Computed values

| Formula | Space group | System | measured | Functional | Remark | Result |
|---|---|---|---|---|---|---|
| HgSiSe | P3m1, trigonal | at 1 GPa | - | DFT (r2SCAN) | - | lattice constant a 3.687 Å; density 7.511 g/cm³; mean distance to the nearest neighbour 2.644 Å |
| TiHfO4 | P-42_1m, tetragonal | -1.6% biaxial strain in the (001) plane | unstrained TiHfO4 (Pbcn): density 7.21 g/cm³ | DFT-PBEsol | - | lattice constant a 4.628 Å; lattice constant c 6.215 Å; density 7.243 g/cm³; mean distance to the nearest neighbour 1.966 Å; shortest distance from Ti to its first shell of neighbours 1.947 Å; longest distance from Ti to its first shell of neighbours 1.967 Å |
| Cu2MgCl4 | Fmm2 | - | - | DFT-PBEsol | - | lattice constant a 7.547 Å; lattice constant b 7.554 Å; lattice constant c 10.54 Å; density 3.241 g/cm³; mean distance to the nearest neighbour 2.303 Å |
| cubic BaFeO3 | Pm-3m | -2.4% uniaxial strain along [111] | unstrained BaFeO3 (cubic perovskite, Pm-3m): a = 3.97 Å (powder); unstrained BaFeO3 (perovskite type): density 6.303 g/cm³ (X-ray cell volume) | DFT (r2SCAN) | - | lattice constant a 3.923 Å; density 6.636 g/cm³; mean distance to the nearest neighbour 2.119 Å; shortest distance from Fe to its first shell of neighbours 1.962 Å; longest distance from Fe to its first shell of neighbours 1.962 Å; mean transverse strain 0.504 % |
| HfZrTi2Te8 | P2/m | -2.25% uniaxial strain along [100] | - | r2SCAN+D3(BJ) | - | lattice constant a 6.573 Å; lattice constant b 3.903 Å; lattice constant c 26.54 Å; density 6.763 g/cm³; mean distance to the nearest neighbour 2.794 Å; shortest distance from Zr to its first shell of neighbours 2.849 Å |
| Fe3MoB4 | Pm, monoclinic | - | - | DFT (r2SCAN) | - | lattice constant a 4.213 Å; lattice constant b 2.980 Å; lattice constant c 5.669 Å; density 7.157 g/cm³; mean distance to the nearest neighbour 1.987 Å |
| CuK2Rb3AsP | R3m, rhombohedral | - | - | hybrid DFT (HSE06) | - | lattice constant a 5.815 Å; lattice constant c 26.55 Å; density 3.230 g/cm³; mean distance to the nearest neighbour 3.016 Å |
| La2ZnIrO6 | P21/c | at 5 GPa | La2ZnIrO6 (P21/c): a = 5.599, b = 5.682 Å (300 K, powder XRD, on the paper's own axes) | DFT (r2SCAN) | - | lattice constant a 5.553 Å; lattice constant b 5.667 Å; lattice constant c 9.568 Å; density 8.517 g/cm³; mean distance to the nearest neighbour 2.090 Å; shortest distance from La to its first shell of neighbours 2.386 Å |
| NpBr4 | I4_1/amd, tetragonal | - | - | DFT-PBEsol | - | lattice constant a 8.672 Å; lattice constant c 7.914 Å; density 6.213 g/cm³; mean distance to the nearest neighbour 2.771 Å; shortest distance from Np to its first shell of neighbours 2.771 Å; longest distance from Np to its first shell of neighbours 3.008 Å |
| TiAgLaO4 | P4/nmm, tetragonal | at 3 GPa | TiAgLaO4 (P4/nmm) at ambient pressure: a = 3.747, c = 13.275 Å (diffraction) | hybrid DFT (HSE06) | - | lattice constant a 3.695 Å; lattice constant c 13.38 Å; density 6.519 g/cm³; mean distance to the nearest neighbour 2.058 Å; shortest distance from La to its first shell of neighbours 2.370 Å; longest distance from La to its first shell of neighbours 2.661 Å |
| VFeP2O8F2 | P-1, triclinic | - | - | DFT-PBEsol | - | lattice constant a 5.009 Å; lattice constant b 5.154 Å; lattice constant c 7.255 Å; density 3.378 g/cm³; mean distance to the nearest neighbour 1.632 Å |
| Cu2STe | R3m, rhombohedral | - | - | DFT (r2SCAN) | - | lattice constant a 3.772 Å; lattice constant c 60.27 Å; density 5.769 g/cm³; mean distance to the nearest neighbour 2.322 Å; shortest distance from S to its first shell of neighbours 2.194 Å; longest distance from S to its first shell of neighbours 2.278 Å |
| GaHf2N | P6_3/mmc, hexagonal | - | - | DFT (r2SCAN) | - | lattice constant a 3.205 Å; lattice constant c 13.82 Å; density 11.90 g/cm³; mean distance to the nearest neighbour 2.398 Å |
| Co3VB2 | P6/mmm, hexagonal | - | - | DFT (r2SCAN) | - | lattice constant a 4.737 Å; lattice constant c 2.874 Å; density 7.415 g/cm³; mean distance to the nearest neighbour 2.109 Å |
| Ni2YB2 | Fddd, orthorhombic | -1% uniaxial strain along [001] | - | DFT (r2SCAN) | - | lattice constant a 5.841 Å; lattice constant b 9.090 Å; lattice constant c 9.200 Å; density 6.199 g/cm³; mean distance to the nearest neighbour 2.104 Å; shortest distance from Y to its first shell of neighbours 2.798 Å |
| Sb4Te2S | R-3m, rhombohedral | - | - | r2SCAN+D3(BJ) | - | lattice constant a 4.192 Å; lattice constant c 41.87 Å; density 6.054 g/cm³; mean distance to the nearest neighbour 2.924 Å |
| VCsBr6 | F-43m, cubic | - | - | hybrid DFT (HSE06) | - | lattice constant a 10.88 Å; density 3.420 g/cm³; mean distance to the nearest neighbour 2.600 Å |
| MoV2CrO6 | R3, rhombohedral | -0.8% biaxial strain in the (0001) plane | - | DFT-PBEsol | - | lattice constant a 4.697 Å; lattice constant c 14.92 Å; density 6.043 g/cm³; mean distance to the nearest neighbour 1.944 Å; shortest distance from Cr to its first shell of neighbours 1.925 Å; longest distance from Cr to its first shell of neighbours 1.989 Å |
| SrCl2 | P63/mmc | - | SrCl2 (cubic, Fm-3m): density 3.052 g/cm³ (298 K) | HSE06+D3 | - | lattice constant a 5.002 Å; lattice constant c 6.911 Å; density 3.516 g/cm³; mean distance to the nearest neighbour 3.047 Å; shortest distance from Sr to another atom 2.888 Å |
| VTiGe2 | Pmm2, orthorhombic | - | - | DFT (r2SCAN) | - | lattice constant a 2.922 Å; lattice constant b 4.101 Å; lattice constant c 5.044 Å; density 6.704 g/cm³; mean distance to the nearest neighbour 2.642 Å; shortest distance from V to its first shell of neighbours 2.628 Å |
| SnPbSi4CGe5 | R3 | +1.6% biaxial strain in the (0001) plane | - | DFT (r2SCAN) | - | lattice constant a 6.845 Å; lattice constant c 19.49 Å; density 5.123 g/cm³; mean distance to the nearest neighbour 2.280 Å; shortest distance from Sn to its first shell of neighbours 2.352 Å; longest distance from Sn to its first shell of neighbours 2.594 Å |
| V2Mg2O7 | P-1, triclinic | +0.5% uniaxial strain along [010] | V2Mg2O7 (P-1): a = 4.928, b = 5.416, c = 10.67 Å (powder X-ray diffraction, on the paper's own axes); unstrained V2Mg2O7 (triclinic, P-1): density 3.26 g/cm³ (calculated from X-ray cell) | hybrid DFT (HSE06) | - | lattice constant a 4.905 Å; lattice constant b 5.454 Å; lattice constant c 10.66 Å; density 3.251 g/cm³; mean distance to the nearest neighbour 1.745 Å; shortest distance from V to its first shell of neighbours 1.615 Å |
| InTiBr6 | R-3, rhombohedral | - | - | DFT (r2SCAN) | - | lattice constant a 6.633 Å; lattice constant c 18.05 Å; density 4.650 g/cm³; mean distance to the nearest neighbour 2.573 Å |
| PtU | Cmcm, orthorhombic | +2.4% biaxial strain in the (001) plane | PtU (Cmcm): a = 3.703, b = 10.792, c = 4.391 Å (diffraction, on the paper's own axes) | DFT-PBEsol | doubtful: a label or description may not fit the structure that was computed | lattice constant a 4.535 Å; lattice constant b 9.406 Å; lattice constant c 3.833 Å; density 17.59 g/cm³; mean distance to the nearest neighbour 2.667 Å; shortest distance from U to its first shell of neighbours 2.667 Å |
| BaCaPb | Pnma | - | - | DFT (r2SCAN) | - | lattice constant a 8.950 Å; lattice constant b 5.356 Å; lattice constant c 9.743 Å; density 5.470 g/cm³; mean distance to the nearest neighbour 3.393 Å; shortest distance from Ba to its first shell of neighbours 3.622 Å |
| V2CrCN2 | Fmmm, orthorhombic | +0.5% biaxial strain in the (001) plane | - | DFT-PBEsol | - | lattice constant a 4.085 Å; lattice constant b 4.088 Å; lattice constant c 12.31 Å; density 6.264 g/cm³; mean distance to the nearest neighbour 1.982 Å; shortest distance from V to its first shell of neighbours 1.919 Å |
| PbGe2Cl6 | C2/m, monoclinic | -2% uniaxial strain along [100] | - | r2SCAN+rVV10 | - | lattice constant a 12.71 Å; lattice constant b 7.780 Å; lattice constant c 5.961 Å; density 3.354 g/cm³; mean distance to the nearest neighbour 2.398 Å; shortest distance from Ge to its first shell of neighbours 2.334 Å |
| Cu2ZnCdGa2S6 | P1 | -2.4% biaxial strain in the (001) plane | - | hybrid DFT (HSE06) | - | lattice constant a 6.504 Å; lattice constant b 6.504 Å; lattice constant c 6.766 Å; density 4.516 g/cm³; mean distance to the nearest neighbour 2.285 Å; shortest distance from Cd to its first shell of neighbours 2.459 Å |
| Ta2CuO6 | P4_2/mnm, tetragonal | -1.5% uniaxial strain along [110] | - | DFT (r2SCAN) | - | lattice constant a 4.748 Å; lattice constant c 9.138 Å; density 8.406 g/cm³; mean distance to the nearest neighbour 1.989 Å; shortest distance from Cu to its first shell of neighbours 2.032 Å; longest distance from Cu to its first shell of neighbours 2.167 Å |
| Cu2Fe3Ho | P6/mmm, hexagonal | - | - | DFT-PBEsol | - | lattice constant a 4.817 Å; lattice constant c 4.101 Å; density 9.260 g/cm³; mean distance to the nearest neighbour 2.494 Å |
| Ni5Co | Amm2, orthorhombic | - | - | DFT-PBEsol | - | lattice constant a 4.002 Å; lattice constant b 2.447 Å; lattice constant c 12.76 Å; density 9.369 g/cm³; mean distance to the nearest neighbour 2.441 Å |
| AlGa2B2N5 | R3m, rhombohedral | - | - | DFT (r2SCAN) | - | lattice constant a 2.944 Å; lattice constant c 36.09 Å; density 4.745 g/cm³; mean distance to the nearest neighbour 1.698 Å |